Computed values

Crystal & Space group & Functional & Mean atomic volume [Å³/atom] & experimental value \\
\hline
orthorhombic Ag$_{2}$GeS$_{3}$ & No. 44 & DFT (PBEsol) & 21.6 & Ag2GeS3 (Cmc21): volume = 22.06 Å³/atom (diffraction) \\